CsCl-type RuSi in Pm-3m | PBEsol | unit cell dimension a: 2.909 angstrom | volumetric mass density: 8.711 g cm⁻³ | average nearest-neighbor distance ⟨d_NN⟩: 2.519 angstrom; vs expt.: a = 2.9 Å (α, CsCl type), density = 8.5 g/cm³ (β, B2)
magnesium oxide (MgO) in Pm-3n, No. 223, (001) biaxial strain, ε = -2% | PBE | computed band gap E_g: 2.83 eV; vs expt.: unstrained MgO (Fm-3m): band gap = 7.77 eV (reflectance)
δ′-NbN in P63/mmc | PBEsol | average DOS within approximately ±0.2 eV of the Fermi level: 0.202 states/eV per atom | mean Fermi speed: 4.499 10⁵ m/s
M'-yttrium tantalate | CHGNet 0.3.0 (machine-learned potential) | atomic volume: 12.7 Å³/atom; vs expt.: volume = 12.22 Å³/atom (diffraction)
elpasolite Cs2LiYCl6 in Fm-3m, -0.8% uniaxial strain along [001] | PBE | atomic volume: 29.8 Å³/atom; vs expt.: unstrained Cs2LiYCl6 (Fm-3m): volume = 28.82 Å³/atom (diffraction)
copper indium aluminum oxide Cu2InAlO4 in C2/m, No. 12 | mBJ | computed band gap E_g: 1.07 eV
tantalum vanadium sulfide TaVS5 in I4mm, No. 107 | PET-OMAD-S (machine-learned potential) | atomic volume: 30.8 Å³/atom
titanium vanadium oxide TiVO4 in Pmn21, No. 31 | LDA | net magnetization: 0.17 Bohr magnetons per atom